Calculated properties

We ran PBE on ordered In0.5Ga0.5AlO3 (R3, #146) and found that its lattice constant a is 5.054 Å and its lattice constant c is 13.73 Å.
We ran revPBE on a (001)-oriented rutile VO2 surface (5.4 Å thick film) and found that its work function is 4.7 eV. When VO2 (P21/c) is measured, the work function is 4.81 eV.
When a (110)-oriented surface of VFeCoAl intermetallic (F-43m, #216) (5.9 Å thick film) is calculated with LDA, the mean distance to the nearest neighbour is 2.354 Å, the distance between the film's outermost nuclei is 4.391 Å and the shortest distance between two atoms is 2.314 Å.
We ran PBEsol on a (010)-oriented surface of HgPb2Sn intermetallic (Cm, #8) (5.1 Å thick film) and found that its density of states at the Fermi level is 0.444 states/eV per atom.
We ran PBEsol on a neutral V_In center in In2GeSiO7 (Cm, #8) (simulation box of 33 atoms) and found that its net spin moment of the cell is 2.999 μB and its largest spin moment on one atom is 0.469 μB.
We ran PET-MAD-S 1.6 (machine-learned potential) on a neutral H_i center in hexagonal Sc3In (P63/mmc, #194) (24-atom supercell, In-rich conditions) and found that its formation energy is -0.7 eV.
We ran r2SCAN+D3(BJ) on an ultrathin sheet of ordered GaTe0.5S0.5 (R3m, #160) (2L) and found that its cleavage energy is 0.3 J/m2.
We ran r2SCAN on a (010)-oriented ordered PdGe0.5Si0.5 surface (P21/m, #11) (3.5 Å thick film) (remark: doubtful: it includes the strain energy of another functional's geometry) and found that its surface energy is 1.1 J/m2.
When an ultrathin sheet of tetradymite-type Sb2SeTe2 (2L) is calculated with r2SCAN+D4, the electron affinity is 4.3 eV.
We ran PBE on a (0001)-oriented CrSi2-type NbGe2 surface (4.5 Å thick film) and found that its density of states within about 0.2 eV of the Fermi level is 0.754 states/eV per atom.
When Mg2TiGeO6 (R3, #146) is calculated with RPBE, the hole mass (harmonic mean over directions) is 1.660 m_e.
We ran SCAN on an ultrathin sheet of BN (P-6m2, #187) (2L) (remark: doubtful) and found that its electron affinity is 1.1 eV. As measured, BN (cubic, F-43m) has an electron affinity of -0.3 eV.
We ran PBE on a (100)-oriented ThCr2Si2-type BaPd2As2 surface (I4/mmm, #139) (8.9 Å thick film) and found that its density of states within about 0.2 eV of the Fermi level is 0.388 states/eV per atom.
We ran LDA on an ultrathin sheet of PbBr2 (lead bromide) (Cmce, #64) (3L) and found that its calculated band gap is 2.4 eV. As measured, bulk PbBr2 (Pnma) has a band gap of 4.1 eV (8 K, two-photon excitation spectroscopy).
We ran PBE on BaSrHf2O6 (I-42m) and found that its volume is 14 Å³/atom.
When the (11-20) surface of ScAlN2 (P3m1) (5.0 Å film) is calculated with LDA (remark: doubtful: it includes the strain energy of another functional's geometry), the surface energy is 1.9 J/m2.
We ran PBEsol on an O_N center in Ge3N4 (I-43d, #220) (1 out of 16) and found that its lattice constant a is 6.848 Å, its mean distance from the doped site to its 3 nearest neighbours is 1.932 Å and its change in volume per atom is 1.799 %.
We ran PBEsol on FeTi2P2Cl2 (Cm, #8) (remark: doubtful) and found that its shortest distance between two atoms is 2.132 Å.
When RuRh intermetallic (C2/m, #12) is calculated with PBE, the calculated band gap is 0.0 eV.
We ran PBEsol on a (110) surface slab of ScAu2In intermetallic (≈7 Å thick, Au → Li substitution at the outermost Au sites) (remark: doubtful) and found that its density of states within about 0.2 eV of the Fermi level is 0.828 states/eV per atom.
When CoCu intermetallic (C2/m, #12) is calculated with MEAM (force field) (remark: without LO-TO splitting), the highest zone-center phonon is 262 cm-1.
We ran PBE on a (10-10)-oriented surface of Ti3Ta3Ru4Cu2 intermetallic (P-3m1, #164) (7.6 Å thick film) and found that its mean distance to the nearest neighbour is 2.557 Å, its distance between the film's outermost nuclei is 6.181 Å and its shortest distance between two atoms is 2.503 Å.
When a (0001)-oriented surface of Fe3Co2 intermetallic (R-3m, #166) (8.2 Å thick film) is calculated with PBE, the mean distance to the nearest neighbour is 2.366 Å, the distance between the film's outermost nuclei is 7.011 Å and the shortest distance between two atoms is 2.280 Å.
When a neutral Ni_Co center in CoNi3Pd4 intermetallic (R-3m, #166) (vs. pure elements, 32 atoms/cell) is calculated with SevenNet-l3i5 (machine-learned potential), the formation energy is -0.1 eV.